Calculations on BaZrO₃ in P6₃/mmc with rigid-ion Morse (force field) yield a cell volume per atom of 15.6 Å³ per atom. Measurements on BaZrO3 (Pm-3m) find a volume of 14.73 Å³/atom (diffraction).
With hybrid DFT (HSE06), we obtain for Ti₃ZnN in P6₃/mmc (remark: without LO-TO splitting) a maximum zone-center phonon frequency (no LO-TO splitting) of 833 cm-1.
Calculations on zircon-type ScVO4 in I41/amd (at 6 GPa) with HSE06+BSE yield an Eb^exc of the direct-exciton ground state of 0.447 eV and a BSE refractive index at 589 nm of 2.304.
With r2SCAN-L, we obtain for WPt₂Ni in P4/mmm a N(E) within ~0.4 eV of EF of 1.087 states/eV per atom, a spin polarization near the Fermi level of 22.85 % and a highest spin magnetic moment among all atomic sites of 0.965 μB.
Calculations on Cs₂La₂SSe₃ in P3m1 with DD-r2SCANH yield a computed min. direct gap of 4.055 eV.
With hybrid DFT (HSE06), we obtain for Hf₃Fe₂Ni in P4/mmm a lowest ω_opt(Γ) (< 0 if imaginary) of 37.57 cm-1.
With DFT (LDA), we obtain for TiZnGa in P6̄m2 a cell volume per atom of 14.3 Å³ per atom.
With hybrid DFT (HSE06), we obtain for Mg₃BN₃ in P6₃/m a computed band gap of 3.20 eV.
Calculations on MgBeHg₂Te₄ in I4̄2m with DFT (r2SCAN) yield a cell volume per atom of 31.3 Å³ per atom.
With rVV10, we obtain for ScGaZnO₄ in R3m (under biaxial strain of -0.75% in the (0001) plane) a cell volume per atom of 11.7 Å³ per atom.
With HSEsol, we obtain for VO in P4/nmm (remark: without LO-TO splitting) a maximum zone-center phonon frequency (no LO-TO splitting) of 536 cm-1.
With PET-OMat-S (machine-learned potential), we obtain for Li₅AuCu₄ in Cmmm a Hill shear modulus of 22.83 GPa, an E_Hill of 59.48 GPa, a Voigt-Reuss-Hill Poisson ratio ν_VRH of 0.303, a longitudinal wave speed cL in a polycrystal of 3.674 km s⁻¹, a transverse elastic wave velocity in the polycrystal of 1.953 km s⁻¹ and a θD from elastic constants of 273.0 K.
Calculations on Co₅Ni in P4/mmm with optB88-vdW yield a N(E) within ~0.2 eV of EF of 1.165 states/eV per atom, a spin polarization near the Fermi level of -73.91 % and a highest spin magnetic moment among all atomic sites of 1.641 μB.
Calculations on PtS in R3m with SevenNet-0 (machine-learned potential) yield a cell volume per atom of 18.2 Å³ per atom. When PtS (P42/mmc) is measured, the volume is 18.36 Å³/atom (diffraction).
With DFT (r2SCAN), we obtain for RbNaCu2Se2 in P-3m1 an average electron effective mass of 0.11 m0.
With mBJ, we obtain for Mg5ZnO6 in P4/mmm a computed min. direct gap of 5.878 eV.
Calculations on In₂Ga₂BAs₅ in I4̄m2 (+1.5% strain applied along the [110] axis) with DFT (PBEsol) yield a lowest ω_opt(Γ) (< 0 if imaginary) of 43.33 cm-1.
With hybrid DFT (HSE06), we obtain for ZnCdSSe in Cm (under 1.5 GPa) a computed band gap of 2.19 eV. When Cd0.5Zn0.5S0.5Se0.5 (wurtzite, P63mc) is measured, the band gap is 2.45 eV (film, 300 K, optical transmission).
With DFT (PBEsol), we obtain for B7N4As3 in I-4m2 (on the lattice of B7N4P3) a computed band gap of 0.00 eV.
With hybrid DFT (HSE06), we obtain for TaMnCrS₆ in Cm a computed band gap of 0.38 eV.
Calculations on TbRu₂B₂ in I4/mmm with PET-OMat-S (machine-learned potential) yield a lowest ω_opt(Γ) (< 0 if imaginary) of 94.13 cm-1.
Calculations on Ca₄Sn₂SeO₇ in Pm with DFT (r2SCAN) (remark: without LO-TO splitting) yield a maximum zone-center phonon frequency (no LO-TO splitting) of 609 cm-1.
With DFT (PBEsol), we obtain for CuZnBi in F4̄3m a formation energy of 0.11 eV atom⁻¹.
Calculations on Ag2Zn in I4/mmm (-1.2% biaxial strain in the (100) plane) with WC yield a N(E) within ~0.2 eV of EF of 0.281 states/eV per atom and a mean Fermi speed of 11.48 10⁵ m/s.
Calculations on AgCuIn₂Te₄ in I4̄ with OFR2 yield a computed min. direct gap of 0.268 eV.
Calculations on NdInOSe₂ in P4/nmm (under 3 GPa) with PBEsol+SOC yield a total magnetic moment per atom of 0.57 μB/atom.
Calculations on cubic BaSi₂ (under biaxial strain of -2% in the (111) plane) with DFT (LDA) yield a lowest ω_opt(Γ) (< 0 if imaginary) of 56.86 cm-1.
Calculations on NbPtGa in F4̄3m with PET-OMat-S (machine-learned potential) yield a cell volume per atom of 18.7 Å³ per atom.
Calculations on AgHg₂AlTe₄ in I4̄2m (under 3 GPa) with hybrid DFT (HSE06) yield a computed min. direct gap of 1.122 eV.
Calculations on Sc₂ZnGeO₆ in R3 with DFT (LDA) yield a direction-averaged hole mass mh (harmonic mean) of 1.500 m0.
With optB86b-vdW, we obtain for CsInBr3 in Imm2 (remark: doubtful: it includes the strain energy of another functional's geometry) a formation energy of -1.45 eV atom⁻¹.
With DFT (LDA), we obtain for H₃OCl in R3m (remark: doubtful: it relaxed to a cell whose proportions differ from the given one's by over 8%) a highest zone-center phonon frequency of the computed cell of 2862 cm-1.